Computed values

At the LDA level, AlSe (R-3m) shows a volume of 23.9 Å^3/atom.
At the MACE-MPA-0 (machine-learned potential) level, TaPbSeS (C2/m) shows a volume of 23.6 Å^3/atom.
According to r2SCAN, Be$_4$SiC$_3$N$_8$ (C2) has a volume of 6.7 Å^3/atom.
At the PBEsol level, InAlSe3 (Cc) shows a volume of 26.5 Å^3/atom.
At the PBEsol level, SnSi$_3$C$_2$Ge$_2$ (Fmm2) shows a volume of 16.3 Å^3/atom.
According to r²SCAN+SOC, LiMgWPd$_9$ (I4/mmm) has a volume of 14.9 Å^3/atom.
At the SevenNet-l3i5 (machine-learned potential) level, La$_4$Ga$_2$Al (R$\bar{3}$m) shows a volume of 30.5 Å^3/atom.
At the HSE06 level, FePd$_4$ (I4/m) shows a volume of 14.7 Å^3/atom.
In the lab, Y5Sn3 (P63/mcm) shows a volume of 28.03 Å³/atom (diffraction). At the r2SCAN level, Y$_5$Sn$_3$ (I4/mcm) shows a volume of 28.2 Å^3/atom.
At the PBEsol level, SrMg$_2$PtGa (I4mm) shows a volume of 22.5 Å^3/atom.
According to rev-vdW-DF2, ordered ScP$_{0.5}$Sb$_{0.5}$ (C2/m) has a volume of 21.7 Å^3/atom.
According to MACE-MPA-0 (machine-learned potential), MgSnBi₂ (I4̄2d, #122) has a volume of 38.7 Å^3/atom.
At the r2SCAN level, Ag3Al5 (P4/mmm) shows a volume of 16.4 Å^3/atom.
According to vdW-DF2, Zr$_2$IClBr$_4$ (Amm2) has a volume of 34.3 Å^3/atom.
According to PET-OMat-S (machine-learned potential), SrPdIn4 (Cmcm) has a volume of 25.5 Å^3/atom.
According to HSE06, IrNi$_6$Ag (P4/mmm) (remark: doubtful) has a volume of 12.3 Å^3/atom.
According to r2SCAN, Ir$_2$Ni (I4/mmm) has a volume of 13.1 Å^3/atom.
At the PBEsol level, Ce2Cu2O2TeS (Imma) shows a volume of 17.1 Å^3/atom.
At the r2SCAN level, Lu$_2$TaNbO$_8$ (C2) shows a volume of 11.9 Å^3/atom.
At the PET-OMat-S (machine-learned potential) level, La$_4$YCu$_5$ (P4/mmm) shows a volume of 23.7 Å^3/atom.
At the r2SCAN level, La$_3$GaO (C2/m) shows a volume of 29.1 Å^3/atom.
At the PET-OMat-S (machine-learned potential) level, Ba$_5$Mg (C2/m) shows a volume of 56.7 Å^3/atom.
At the r2SCAN level, TaNb$_3$Ni$_{16}$Al$_4$ (P$\bar{4}$3m) shows a volume of 12.2 Å^3/atom.
At the WC level, CsNaHgTe$_2$ (I$\bar{4}$m2) shows a volume of 34.6 Å^3/atom.